We ran DFT-r2SCAN on MAX-phase GaMo₂C and found that its cell volume per atom is 13.3 Å³ per atom.
We ran PW91 on Ga4PAs3 (space group R3m) (-1.5% uniaxial strain along [0001]) and found that its computed direct band gap is 0.538 eV. Measurements on Ga4PAs3 (alloy, F-43m) find a band gap of 1.72 eV (film, photoluminescence).
When rock-salt titanium monocarbide (space group Fm-3m) is calculated with DFT (LDA), the cell volume per atom is 9.7 Å³ per atom. Experimentally, it has a volume of 10.13 Å³/atom (diffraction).
When SnZnSc₂O₆ (space group P-6m2) is calculated with DFT-PBEsol, the formation energy from the elements is -2.45 eV atom⁻¹.
We ran DFT-PBE on Y2InGa5 (space group I4/mmm) and found that its bulk elastic modulus is 63 GPa.
When bcc chromium metal is calculated with DFT-PBEsol, the electronic density of states near the Fermi level (within about 0.2 eV) is 0.688 states/eV per atom, the ⟨vF⟩ is 5.417 10⁵ m/s, the Drude ħω_p (rms average over x, y and z) is 7.362 eV and the (ρλ)_avg over directions is 5.697 10⁻¹⁶ Ω m².
When Heusler AlNi₂Ti is calculated with DFT-r2SCAN, the formation energy from the elements is -0.64 eV atom⁻¹.
When AlGaInP₃ (space group C222) is calculated with r²SCAN+SOC (remark: doubtful: it includes the strain energy of another functional's geometry), the formation energy from the elements is -0.53 eV atom⁻¹.
When ordered Cd₀.₂₅Zn₀.₇₅O (space group Amm2) is calculated with MACE-MPA-0 (machine-learned potential), the cell volume per atom is 14.2 Å³ per atom.
When scandium monogermanide (space group Cmcm) is calculated with DFT-PBEsol, the electronic density of states near the Fermi level (within about 0.2 eV) is 0.501 states/eV per atom and the ⟨vF⟩ is 4.450 10⁵ m/s.
When Al₃ScO₆ (space group Cm) is calculated with DFT-PBEsol, the formation energy from the elements is -3.12 eV atom⁻¹.
We ran DFT-r2SCAN on Co3Cu3Cd2N2 (space group P-4m2) (+2.4% biaxial strain in the (001) plane) (remark: doubtful) and found that its cell volume per atom is 11.9 Å³ per atom.
When Al3P2As (space group Imm2) is calculated with PBE+D3(BJ) (remark: doubtful), the electron band mass is 0.32 m0.
When TiWRuAl2 (space group I4mm) (+1% uniaxial strain along [100]) is calculated with DFT-r2SCAN, the unit-cell parameter c is 15.17 Å, the theoretical density is 8.685 g/cm3, the average nearest-neighbor distance is 2.635 Å, the shortest W–neighbor distance in the first coordination shell is 2.671 Å, the d_max from W to its first coordination shell is 3.194 Å and the average transverse strain is -0.407 %.
We ran DFT-PBEsol on spinel GeFe₂O₄ (nonmagnetic calculation) and found that its E − EFM (reference started ferromagnetic) is 651.5 meV per Fe atom.
We ran MACE-MPA-0 (machine-learned potential) on Mg3Sb2As2P2 (space group Cmm2) (+1% uniaxial strain along [010]) and found that its cell volume per atom is 27.0 Å³ per atom.
When FeSnSr₂O₆ (space group Fm-3m) is calculated with DFT-HSE06, the computed energy gap is 0.00 eV.
We ran LAK on ordered Zn₀.₅Hg₀.₅Se₀.₅Te₀.₅ (space group R3m) and found that its cell volume per atom is 30.8 Å³ per atom.
We ran PET-MAD-S 1.6 (machine-learned potential) on PtZrGe (space group F-43m) and found that its formation energy from the elements is -1.10 eV atom⁻¹.
We ran PET-OMat-S+D3(BJ) (machine-learned potential) on ordered AlTe₀.₅Se₀.₂₅S₀.₂₅ (space group P3m1) and found that its cell volume per atom is 26.6 Å³ per atom.
When nickel (space group Im-3m) is calculated with r²SCAN+rVV10 (remark: doubtful: the cell is unstable against strain in DFT), the elastic stiffness constant C11 is 157.1 GPa, the elastic stiffness constant C12 is 257.7 GPa and the elastic stiffness constant C44 is 183.3 GPa.
We ran SCAN on ordered Sn₀.₂₅Si₀.₇₅ (space group P3m1) (constrained to the GeSi₃ lattice) and found that its electronic density of states near the Fermi level (within about 0.2 eV) is 0.064 states/eV per atom.
When aluminum monosulfide (space group I4/mcm) (at 2 GPa) is calculated with DFT (LDA) (remark: doubtful), the electronic density of states near the Fermi level (within about 0.2 eV) is 0.062 states/eV per atom.
We ran PBE+U on Cs2Ni6O7 (space group Pnnm) and found that its lattice parameter a is 10.30 Å, its length of lattice vector b is 10.40 Å and its unit-cell parameter c is 3.863 Å.